First-principles data

compound & symmetry & case & experiment & theory & remark & result \\
\hline
triclinic Al$_{3}$Ga$_{5}$N$_{4}$P$_{4}$ & P1 & - & - & HSE06 & - & E$_{f}$ -0.5 eV atom⁻¹ \\
scandium aluminate & - & (010)-oriented film, about 8 Å thick (on the ordered crystal's own axes), with Y for the outermost Sc & - & r²SCAN & - & VBM depth below vacuum 5.0 eV \\
monoclinic CdSbTe$_{2}$Cl & C2/m & - & - & PET-MAD-S 1.6 (machine-learned potential) & - & cell volume per atom 32 Å³ per atom \\
tetragonal Ba$_{2}$CuGe$_{2}$O$_{7}$ & P$\bar{4}$2$_{1}$m & substitutional F on the O site (next to 2 Ge), 1 in 28 & - & HSE06 & doubtful: the run may have ended in a false, metastable or unconverged electronic or spin state & theoretical largest spacing between adjacent energy levels near the Fermi level 2.934 eV; theoretical energy gap between occupied and unoccupied states 0.000 eV; maximum local spin moment 0.603 Bohr magnetons \\
rhombohedral Ca$_{3}$ZnO & R$\bar{3}$m & substitutional N on the O site, 1 in 7 & - & PBEsol & - & electronic DOS in a window of about ±0.4 eV centered on the Fermi energy 0.621 states/eV per atom \\
AuAg$_{4}$ & - & (10$\bar{1}$1)-oriented film, about 10 Å thick ({733} on the underlying cubic axes), with Li for the outermost Ag & - & r²SCAN & - & electronic DOS in a window of about ±0.2 eV centered on the Fermi energy 0.243 states/eV per atom \\
UTi2O6 & C2/m & - & - & optPBE-vdW & - & maximum local spin moment 1.669 Bohr magnetons \\
NaLa2TlSeS3 & Pm & - & - & r²SCAN & - & theoretical energy gap 1.9 eV \\
tetragonal CaMnNiP₂ & I-4m2 & - & - & PBEsol & - & lowest q = 0 optical phonon frequency ν$_{opt}$ (minus sign if imaginary) 197.0 cm^-1 \\
monoclinic Ti$_{2}$Fe$_{3}$Pt$_{4}$ & C2/m & (001) face, 7.7 Å film & - & r²SCAN & doubtful & total magnetic moment per atom 1.0 μ_B/atom \\
orthorhombic silver copper sulfide & Cmcm & - & a = 4.06, b = 6.66, c = 7.99 Å (diffraction, on the paper's own axes) & PBEsol & - & unit-cell parameter a 3.895 Å; b 6.723 Å; unit-cell parameter c 8.077 Å \\
rhombohedral ordered In$_{0.5}$Ga$_{0.5}$F$_{3}$ & R$\bar{3}$ & (11$\bar{2}$0) face, 7.8 Å film & - & PBEsol & - & γ$_{surf}$ 0.7 J/m² \\
rhombohedral Y$_{4}$PdAg$_{2}$Ga & R$\bar{3}$m & substitutional In on the Ga site, 1 in 4 & - & r²SCAN & - & unit-cell parameter a 5.078 Å; unit-cell parameter c 24.89 Å; average bond length at the dopant site (14 nearest neighbors) 3.334 Å; relative change in volume per atom 1.015 % \\
monoclinic ordered InP$_{0.625}$Sb$_{0.375}$ & Pm & substitutional As on the Sb site (site 1 of 3), 1 in 6 & - & PBEsol & - & substitution energy E$_{sub}$ -0.5 eV \\
trigonal SrCuO$_{6}$I & P312 & (11$\bar{2}$0) face, 5.1 Å film & - & r²SCAN & - & total magnetic moment per atom 0.0 μ_B/atom \\
Hg2ZnS3 & Cmc21 & (010) surface, 3.5 Å film & - & SevenNet-l3i5 (machine-learned potential) & - & γ$_{surf}$ 0.1 J/m² \\
triclinic Ir$_{7}$SbSi$_{10}$ & P1 & far pair & - & PBEsol & doubtful: the cells may differ in a second way, such as a distortion that only some of them made, so their differences needn't come from the stated change & electronic DOS in a window of about ±0.4 eV centered on the Fermi energy 0.245 states/eV per atom \\
tetragonal ZrTi$_{2}$N$_{3}$ & I4/mmm & neutral N vacancy (next to 2 Ti and 4 Zr), 30-atom cell & - & vdW-DF2 & - & electronic DOS in a window of about ±0.4 eV centered on the Fermi energy 0.450 states/eV per atom \\
rhombohedral CoNiCu$_{2}$ & R$\bar{3}$m & (11$\bar{2}$0) face, 7.4 Å film & - & r²SCAN & doubtful: it includes the strain energy of another functional's geometry & γ$_{surf}$ 2.2 J/m² \\
TaNbCo5Ni & P4/mmm & - & - & r²SCAN+rVV10 & doubtful: a missing or small moment may come from starting with too little spin, or none & electronic DOS in a window of about ±0.4 eV centered on the Fermi energy 0.780 states/eV per atom \\
NbSn5 & Pmma & Ta substituting for Nb, 1 in 4 & - & MACE-MPA-0 (machine-learned potential) & doubtful: it relaxed to a cell whose proportions differ from the given one's by over 8% & substitution energy E$_{sub}$ 0.6 eV \\
orthorhombic TaPd$_{2}$ & Immm & (010) face, 7.7 Å film & - & HSE06 & - & work function 4.4 eV \\
tetragonal SrLa$_{2}$ & I4/mmm & - & - & MACE-MPA-0 (machine-learned potential) & - & bulk modulus B 23 GPa \\
tetragonal LaIrAl$_{3}$ & I4mm & (100) face, 8.6 Å film & - & HSE06 & doubtful & electronic DOS in a window of about ±0.2 eV centered on the Fermi energy 0.491 states/eV per atom \\
tetragonal Zr$_{5}$RuFe$_{4}$ & P4/mmm & (101) face, 9.3 Å film & - & PBEsol & - & γ$_{surf}$ 2.7 J/m² \\
monoclinic IrNiO$_{4}$ & P2/c & (001) face, 5.0 Å film & - & r²SCAN & - & electronic DOS in a window of about ±0.2 eV centered on the Fermi energy 0.234 states/eV per atom; DOS spin polarization near E$_{F}$ -32.42 %; maximum local spin moment 1.387 Bohr magnetons \\
monoclinic Y$_{2}$Pt$_{2}$In$_{3}$ & C2/m & (001) face, 13.6 Å film & - & PBEsol & - & γ$_{surf}$ 1.1 J/m² \\
monoclinic Sc$_{8}$In$_{2}$Ga$_{2}$ON$_{11}$ & Cm & - & - & mBEEF & - & theoretical largest spacing between adjacent energy levels near the Fermi level 1.512 eV; theoretical energy gap between occupied and unoccupied states 0.000 eV \\
orthorhombic MnCr$_{2}$WO$_{8}$ & Cmmm & (010) face, 9.6 Å film & - & r²SCAN & not the ground state & electronic DOS in a window of about ±0.2 eV centered on the Fermi energy 0.145 states/eV per atom; DOS spin polarization near E$_{F}$ 100 %; maximum local spin moment 3.095 Bohr magnetons \\
trigonal AlBNP & P3m1 & - & - & r²SCAN & - & theoretical largest spacing between adjacent energy levels near the Fermi level 1.616 eV; theoretical energy gap between occupied and unoccupied states 1.616 eV \\
tetragonal CrCo$_{3}$ & P4/mmm & substitutional Zn on the Co site (next to 8 Co and 4 Cr), 1 in 24 & - & r²SCAN & doubtful & electronic DOS in a window of about ±0.4 eV centered on the Fermi energy 0.861 states/eV per atom; DOS spin polarization near E$_{F}$ -38.18 %; net μ$_{spin}$ per cell 37.83 Bohr magnetons; maximum local spin moment 2.549 Bohr magnetons \\
AuCu$_{2}$Zn & - & (110)-oriented film, about 9 Å thick ({101} on the underlying tetragonal axes), with Hg for the outermost Au & - & LDA & doubtful & electronic DOS in a window of about ±0.2 eV centered on the Fermi energy 0.302 states/eV per atom \\